Computed values

- Mg5ZnS2Te4 in P3m1: PET-MAD-S 1.6 (machine-learned potential) lowest optical phonon at the zone centre (negative if imaginary) 23.25 cm⁻¹
- In4AlN2As3 in Cm: MACE-MPA-0 (machine-learned potential) (remark: doubtful) lowest optical phonon at the zone centre (negative if imaginary) 28.53 cm⁻¹
- PdO2F2 in No. 2: LDA (remark: doubtful: it relaxed to a cell whose proportions differ from the given one's by over 8%) lowest optical phonon at the zone centre (negative if imaginary) 133.2 cm⁻¹
- MgGa6Al intermetallic in No. 123: HSE06 lowest optical phonon at the zone centre (negative if imaginary) 35.38 cm⁻¹
- C5H10N2O6 in P21, at 2 GPa: rVV10 lowest optical phonon at the zone centre (negative if imaginary) 71.36 cm⁻¹
- ZrNbTi2Si4 in Pmmm: PET-OMat-S (machine-learned potential) lowest optical phonon at the zone centre (negative if imaginary) -86.67 cm⁻¹
- VCu7 intermetallic in No. 225: MACE-MPA-0 (machine-learned potential) lowest optical phonon at the zone centre (negative if imaginary) 86.72 cm⁻¹
- Ta2Mo3 in I4/mmm: EAM (force field) lowest optical phonon at the zone centre (negative if imaginary) 91.35 cm⁻¹
- mercury bromide HgBr2 in No. 36, at 3 GPa: SevenNet-l3i5+D3(BJ) (machine-learned potential) lowest optical phonon at the zone centre (negative if imaginary) 23.99 cm⁻¹
- CdHg4Se2Te3 in No. 12: SevenNet-0 (machine-learned potential) lowest optical phonon at the zone centre (negative if imaginary) -51.46 cm⁻¹
- CSe2 in No. 136, at 3 GPa: r2SCAN+D3(BJ) lowest optical phonon at the zone centre (negative if imaginary) 55.63 cm⁻¹
- Ca2Fe2Ge2C in No. 12: PET-OMat-S (machine-learned potential) lowest optical phonon at the zone centre (negative if imaginary) 116.8 cm⁻¹
- Hf3Zr2TiCu6 intermetallic in No. 35: PET-MAD-S 1.6 (machine-learned potential) lowest optical phonon at the zone centre (negative if imaginary) 35.55 cm⁻¹
- Zr3Co2PdAl3 in P-62m: PET-OMat-S (machine-learned potential) lowest optical phonon at the zone centre (negative if imaginary) 116.8 cm⁻¹
- tungsten cobalt gallium sulfide W4CoGaS8 in No. 216: MACE-MPA-0 (machine-learned potential) lowest optical phonon at the zone centre (negative if imaginary) 92.35 cm⁻¹
- ScB2C in No. 51: PET-OMat-S (machine-learned potential) lowest optical phonon at the zone centre (negative if imaginary) 194.2 cm⁻¹
- C11H15CuCl2N2O2 in No. 1: r2SCAN+D3(BJ) lowest optical phonon at the zone centre (negative if imaginary) 35.36 cm⁻¹
- C6H6N2O2 in No. 33, at 2 GPa: rVV10 lowest optical phonon at the zone centre (negative if imaginary) 26.96 cm⁻¹
- C28H16N2 in No. 15, at 6 GPa: rVV10 lowest optical phonon at the zone centre (negative if imaginary) -29.96 cm⁻¹
- LaTeO in Cmce: MACE-MPA-0 (machine-learned potential) lowest optical phonon at the zone centre (negative if imaginary) 52.08 cm⁻¹
- hafnium tin arsenide Hf6Sn2As in No. 189: PBEsol lowest optical phonon at the zone centre (negative if imaginary) 70.21 cm⁻¹
- Cd5S3SeTe in No. 160: SevenNet-l3i5 (machine-learned potential) lowest optical phonon at the zone centre (negative if imaginary) 34.07 cm⁻¹
- alpha-Na2UO4, [010]–[100] shear strain: +3%: PBEsol lowest optical phonon at the zone centre (negative if imaginary) 55.65 cm⁻¹, mean electronic relative permittivity 3.835, long-wavelength refractive index (mean over directions) 1.958
- rubidium niobium bromide Rb2NbBr6 in No. 12: MACE-MPA-0 (machine-learned potential) lowest optical phonon at the zone centre (negative if imaginary) 13.74 cm⁻¹
- SrAlGeH in No. 156, ε_biax = +2% in the (10-10) plane: PBEsol lowest optical phonon at the zone centre (negative if imaginary) 113.8 cm⁻¹
- Na2CrO4 in R-3, -0.5% biaxial strain in the (0001) plane: PBEsol lowest optical phonon at the zone centre (negative if imaginary) 40.44 cm⁻¹, mean electronic relative permittivity 2.658, long-wavelength refractive index (mean over directions) 1.630, birefringence (extraordinary less ordinary index) 0.003 [expt.: unstrained Na2CrO4 (Cmcm): refractive index 1.765 (powder, at 589 nm, least principal value, grain immersion in white light)]
- Ca2MgAg4In3 intermetallic in No. 115: HSEsol lowest optical phonon at the zone centre (negative if imaginary) 41.96 cm⁻¹
- GaGeS3 in No. 162: PET-OMAD-S+D3(BJ) (machine-learned potential) lowest optical phonon at the zone centre (negative if imaginary) 74.57 cm⁻¹
- Ca2TeSe2 in No. 139: MACE-MPA-0 (machine-learned potential) lowest optical phonon at the zone centre (negative if imaginary) 41.37 cm⁻¹
- aluminum gallium vanadium oxide AlGaV2O8 in No. 2: PET-OMAD-S (machine-learned potential) lowest optical phonon at the zone centre (negative if imaginary) 122.0 cm⁻¹
- tin carbide SnC in No. 156: PBEsol lowest optical phonon at the zone centre (negative if imaginary) 65.09 cm⁻¹
- Cd2GeO4 in No. 122: r2SCAN lowest optical phonon at the zone centre (negative if imaginary) 60.60 cm⁻¹